Simulation summary

Calculations on Bi₂In₂CdMg₃ (No. 69) with HSE06 yield a volume of 25.4 Å³ per atom.

Calculations on AlPSiSe (No. 156) with PBEsol+D3(BJ) yield a volume of 21.1 Å³ per atom.

Calculations on CdMgSSe (R3m) (+0.75% biaxial strain in the (0001) plane) with r2SCAN yield a volume of 26.0 Å³ per atom.

Calculations on wurtzite Si₀.₅Ge₀.₅ (No. 186) (external pressure of 4 GPa) with PET-MAD-S 1.6 (machine-learned potential) yield a volume of 20.5 Å³ per atom.

With HSE06, we obtain for BiCdCs (No. 129) a volume of 39.5 Å³ per atom.

Calculations on CsAuO2 (C2/m) with r2SCAN yield a volume of 20.8 Å³ per atom.

Calculations on NaAsS₂ (No. 166) with r2SCAN yield a volume of 20.0 Å³ per atom. When NaAsS2 (P21/c) is measured, the volume is 23.13 Å³/atom (diffraction).

With PBEsol, we obtain for ordered Sn₀.₂₅Ge₀.₁₂₅Si₀.₆₂₅ (No. 6) a volume of 23.7 Å³ per atom.

With vdW-DF2, we obtain for SrZn2O3 (Immm) (-4.5% biaxial strain in the (001) plane) a volume of 12.7 Å³ per atom.

With r²SCAN+rVV10, we obtain for Al₂Mn₅ (No. 12) (external pressure of 6 GPa) a volume of 10.8 Å³ per atom.

With MACE-MPA-0 (machine-learned potential), we obtain for AlPt₆Zr (No. 123) a volume of 15.8 Å³ per atom.

With PBEsol, we obtain for Al₂TeSe₄ (No. 87) (external pressure of 0.5 GPa) a volume of 24.6 Å³ per atom.

Calculations on xenotime-type LuAsO₄ with r2SCAN yield a volume of 12.7 Å³ per atom. In experiments on LuAsO4 (I41/amd), the volume is 12.53 Å³/atom (diffraction).

With PBEsol, we obtain for Bi2SiO5 (Cmc21) (-3% uniaxial strain along [100]) a volume of 13.6 Å³ per atom.

With PBEsol, we obtain for Ca₂SrSb₂ (No. 164) a volume of 35.1 Å³ per atom.

Calculations on FeB2 (Pnma) (at 15 GPa) with r2SCAN yield a volume of 6.8 Å³ per atom. Measurements on FeB2 (P6/mmm) at ambient pressure find a volume of 8.12 Å³/atom (diffraction).

Calculations on MgBeSn2P2As2 (P1) with HSE06 yield a volume of 23.4 Å³ per atom.

Calculations on B2Al4Sb5As (P3m1) with r2SCAN yield a volume of 24.6 Å³ per atom.

With PBEsol+SOC, we obtain for Mg5PdSn (P4/mmm) a volume of 21.0 Å³ per atom.

Calculations on Al₂GaZn₂ (No. 164) with r²SCAN+D3(BJ) yield a volume of 17.1 Å³ per atom.

Calculations on Al₃PSb₂ (No. 119) with r2SCAN yield a volume of 26.2 Å³ per atom.

With PBEsol, we obtain for Ga₂InBSb₄ (No. 6) (under biaxial strain of +3% in the (001) plane) a volume of 28.2 Å³ per atom.

Calculations on SrH₂SnO₂BrCl (No. 8) with AM05 yield a volume of 18.4 Å³ per atom.

Calculations on NiTa₅ (No. 12) with r²SCAN+rVV10 yield a volume of 16.7 Å³ per atom.